GaS in P$\bar{3}$m1
functional: HSE06+D3
computed min. direct gap: 2.647 eV
elastic tensor component C$_{44}$: 7.36 GPa
ν$_{VRH}$: 0.109
experimental value: GaS (hexagonal layered, P63/mmc): smallest direct gap 3.1 eV

NaInSbH in P6$_{3}$mc
functional: r²SCAN-L
computed min. direct gap: 1.157 eV

C3H5NTe2 in P-1, at 2 GPa
functional: GW (G₀W₀@HSE06)
computed min. direct gap: 3.723 eV

InAl$_{2}$GaAs$_{2}$Bi$_{2}$ in Cm, lattice fixed to that of InAl$_{2}$GaAs$_{2}$Sb$_{2}$
functional: B3LYP
computed min. direct gap: 0.710 eV
median optical transition energy E$_{med}$: 4.133 eV

Bi$_{2}$Se$_{2}$Te in Pm
functional: HSE06+D3(BJ)
computed min. direct gap: 0.621 eV
experimental value: Bi2Se2Te (alloy, R-3m): band gap 0.25 eV (ARPES at 10-80 K)

ZnPbHg$_{6}$S$_{8}$ in Pm, lattice fixed to that of ZnPbHg$_{6}$Se$_{8}$
functional: PBEsol+D3(BJ)
computed min. direct gap: 0.523 eV

SnBi$_{2}$PbO$_{6}$ in R3
functional: GW (G₀W₀@r²SCAN)
computed min. direct gap: 3.018 eV

β-InSe in P63/mmc, +3.6% shear strain between [1-100] and [11-20]
functional: GW (G₀W₀@PBE)
computed min. direct gap: 1.209 eV
experimental value: InSe (P63/mmc): band gap 1.34 eV (as the energy of the lowest free exciton, at 17 K, by optical absorption, on a single crystal)